{"formula": "Tl4SiCS6(10-2) slab", "sg": "P-1", "xc": "r²SCAN+rVV10", "surface energy per unit area [J/m2]": 0.22}
{"formula": "ordered Cd0.5Zn0.5Sb", "sg": "P2_12_12_1", "xc": "r²SCAN+rVV10", "shear modulus [GPa]": 27, "Young's modulus [GPa]": 68}
{"formula": "BaPt4Al4", "sg": "P4/nmm", "xc": "r2SCAN", "incompressibility [GPa]": 63}
{"formula": "Al3O3(PO4)", "sg": "R3m", "xc": "r2SCAN", "decomposition energy (negative if stable) [meV per atom]": 18}
{"formula": "LaZrTaO6", "sg": "Pna2_1", "xc": "r2SCAN", "incompressibility [GPa]": 168}
{"formula": "ordered In0.5Al0.5S", "sg": "C2/c", "xc": "r²SCAN+rVV10", "shear modulus [GPa]": 9, "Young's modulus [GPa]": 24}
{"formula": "LaPd3Si", "sg": "P4/nmm", "xc": "r2SCAN", "shear modulus [GPa]": 46, "Young's modulus [GPa]": 123}
{"formula": "Bi2SbSe4", "sg": "C2/m", "xc": "r²SCAN+rVV10", "volume per atom [Å³ per atom]": 30.1}
{"formula": "Ca4Nb2O9", "sg": "P2_1/c", "xc": "r2SCAN", "decomposition energy (negative if stable) [meV per atom]": 15, "cohesive energy [eV per atom]": 6.35}
{"formula": "Rb15Ag8Tb8CuCl48", "sg": "R3m", "xc": "r²SCAN+rVV10", "formation energy [eV per atom]": -2.10}
{"formula": "CsKIn2F6", "sg": "Pmn2_1", "xc": "derived from HSE06, and from the study of self-trapping (r²SCAN+rVV10, with the carrier's self-interaction removed), with any spin-orbit correction", "calculated conduction band minimum relative to the small hole polaron level, with any spin-orbit correction to E_g [eV]": 1.10}
{"formula": "MgAl4As4Te", "sg": "P2_1", "xc": "r2SCAN", "decomposition energy (negative if stable) [meV per atom]": 60}
{"formula": "Ge2WN4", "sg": "P6_3/mmc", "xc": "HSE06", "calculated bandgap [eV]": 1.47}
{"formula": "LuScTi4Ni8Pd10", "sg": "P4/mmm", "xc": "r2SCAN", "shear modulus [GPa]": 85, "Young's modulus [GPa]": 221}
{"formula": "Hf3Sn2C2", "sg": "P-3m1", "xc": "PBEsol", "incompressibility [GPa]": 140}
{"formula": "Si2(CN2)3", "sg": "R-3c", "xc": "a calculation of effective masses (r²SCAN on HSE06's structure, without spin-orbit coupling)", "m*_DOS,e [m_0]": 2.54, "hole DOS mass [m_0]": 0.93, "mean hole effective mass m_h* [m_0]": 0.96, "minimum interband spacing to the next-higher band over near-edge electron states [eV]": 0.04, "minimum directional electron effective mass [m_0]": 0.73, "largest principal value of the conduction-band effective mass tensor [m_0]": 1.31}
{"formula": "Cu7Ge(10-10) slab", "sg": "P-6m2", "xc": "the study of adsorption in HSE06+D4 (starting from r²SCAN's structures)", "HSE06+D4 adsorption energy of hydrogen [eV]": -0.28, "HSE06+D4 adsorption energy of sulfur [eV]": -1.63, "hydrogen adsorption energy minus sulfur adsorption energy using HSE06 with the D4 dispersion correction [eV]": 1.34}
{"formula": "Mn3B(001) slab", "sg": "P4_2/n", "xc": "r2SCAN", "WF [eV]": 4.65}
{"formula": "Al2SbAs", "sg": "Pmn21", "xc": "the study of doping limits (r²SCAN+rVV10, against HSE06's band edges)", "E_pin(p-type) − E_VBM [eV]": -0.75, "n-type dopability limit below the conduction-band minimum (CBM) [eV]": -0.03}
{"formula": "SrAg2GeS4", "sg": "P3_221", "xc": "the study of doping limits (r²SCAN, against HSE06's band edges)", "E_pin(p-type) − E_VBM [eV]": -0.34}
{"formula": "La47NbAl16", "sg": "I4/mmm", "xc": "PBEsol", "incompressibility [GPa]": 45}
{"formula": "yttrium fluorosulfide (YSF)", "sg": "P6_3/mmc", "case": "(10-11) surface plane", "xc": "r²SCAN+rVV10", "surface energy per unit area [J/m2]": 0.97}
{"formula": "Hf5Sn7O24", "sg": "P1", "xc": "r²SCAN+rVV10", "volume per atom [Å³ per atom]": 11.9}
{"formula": "Sm4Re3Al5", "sg": "P21/m", "case": "(010) surface", "xc": "r2SCAN", "surface energy per unit area [J/m2]": 1.42}
{"formula": "C5H6O2N2", "sg": "Ibam", "xc": "r²SCAN+rVV10", "volume per atom [Å³ per atom]": 8.6, "lab value": "volume 9.01 Å³/atom (123 K, diffraction)"}
{"formula": "Hf2TiW3", "sg": "P63/mmc", "xc": "r2SCAN", "total magnetic moment per atom [μB/atom]": 0.00}
{"formula": "K2TlGaTe4", "sg": "I-42m", "xc": "HSE06", "calculated lowest direct bandgap [eV]": 1.23, "calculated band gap with SOC [eV]": 0.82}
{"formula": "CoFeV5N7", "sg": "P3m1", "xc": "r2SCAN", "remark": "the magnetic order is undecided", "site magnetic moment (max.) [Bohr magnetons]": 2.71, "magnetization [T]": 0.31, "Fermi-level spin polarization magnitude [%]": 9, "energy change from FM to the most stable non-FM ordering [meV per magnetic atom]": 0.0}
{"formula": "Ba2Sr2Ca2H7Cl4F", "sg": "Pmm2", "xc": "r2SCAN", "incompressibility [GPa]": 42}
{"formula": "Ra2MgO2F2", "sg": "I4/mmm", "xc": "r2SCAN", "volume per atom [Å³ per atom]": 17.3}
{"formula": "AgZn2AlTe4(110) slab", "sg": "Pmn2_1", "xc": "r2SCAN", "surface energy per unit area [J/m2]": 0.22}
{"formula": "Pb2InTe2I", "sg": "Cmcm", "xc": "r²SCAN+rVV10", "volume per atom [Å³ per atom]": 34.6}